MgSr3Te4 (P4/mmm, #123) by r2SCAN+rVV10 → volume 34.6 Å³ per atom
In2Zr9Hf (P4/mmm, #123) by r²SCAN → volume 22.7 Å³ per atom
Sc5NS4 (Immm, #71) by r2SCAN+rVV10 → volume 16.2 Å³ per atom
Zn5Cu6Ge (P2/m, #10) by r2SCAN+rVV10 → volume 12.5 Å³ per atom
Mn2Ge3O8 (C2/m, #12) by HSE → volume 10.7 Å³ per atom
ZrLi2O3 (C2/m, #12) by r²SCAN → volume 10.3 Å³ per atom
AlSb7P8O32 (Cm, #8) by rev-vdW-DF2 → volume 13.8 Å³ per atom
anti-Ruddlesden–Popper Ca4As2O (I4/mmm) by r2SCAN+rVV10 → volume 22.3 Å³ per atom
Ba4Cu (C2/m) by r2SCAN+rVV10 → volume 53.6 Å³ per atom
Ni6MgSi4 (P-6m2, #187) by r²SCAN → volume 12.0 Å³ per atom
RuTe7Se32 (P1, #1) by r2SCAN+rVV10 → volume 30.7 Å³ per atom
Ag2Pa (P6/mmm, #191), treated as non-magnetic by r2SCAN+rVV10 → volume 20.4 Å³ per atom
Pt2Au (P-3m1) by r²SCAN → volume 16.0 Å³ per atom
La3SiBr3 (I4132, #214) by r2SCAN+rVV10 → volume 32.2 Å³ per atom; vs lab value: volume 32.08 Å³/atom (diffraction)
LaTl2Cl5 (Pnma, #62) by HSE → volume 30.7 Å³ per atom
In7ScLa24O48 (Cm, #8) by r2SCANh → volume 16.4 Å³ per atom
Zn8Cd3HgTe12 (P1, #1) by HSEsol → volume 29.8 Å³ per atom
PtSr3P4 (Immm, #71) by GGA-PBEsol → volume 23.6 Å³ per atom
In8Mo12O48C (P1, #1), treated as non-magnetic by r²SCAN → volume 18.1 Å³ per atom
Rb2Ca2S3O12 (P213, #198) by r²SCAN → volume 15.7 Å³ per atom; vs lab value: volume 15.46 Å³/atom (293 K, diffraction)
InAg4Li4 (P-3m1, #164) by r²SCAN → volume 16.3 Å³ per atom
Ga2SrB2O7 (Cmcm, #63) by r²SCAN → volume 11.7 Å³ per atom; vs lab value: volume 11.67 Å³/atom (diffraction)
ZnNi2O4 (I41/a) by r²SCAN → volume 9.8 Å³ per atom
ZnAg16B15Se32 (I-4, #82) by r2SCANh → volume 19.3 Å³ per atom
Al36NiTi36Zr35 (R-3m, #166) by r²SCAN → volume 18.4 Å³ per atom
MgCu2GeSe4 (I-42m, #121) by r2SCAN+rVV10 → volume 22.3 Å³ per atom
Sn8Cd3Be4RuP16 (I-4, #82) by r²SCAN → volume 22.1 Å³ per atom
CoO2 (Pnnm, #58) by r2SCAN+U → volume 8.3 Å³ per atom; vs lab value: CoO2 (Cm): volume 10.12 Å³/atom (diffraction)
InNi4Sb (Cmcm, #63) by r²SCAN → volume 14.0 Å³ per atom
NiPt3Si4 (P21/m) by LDA → volume 13.9 Å³ per atom
ReSb7As24Te48 (Cm, #8) by r2SCAN+rVV10 → volume 31.0 Å³ per atom
Li6Ag2Sn (R-3m) by r2SCAN+rVV10 → volume 16.4 Å³ per atom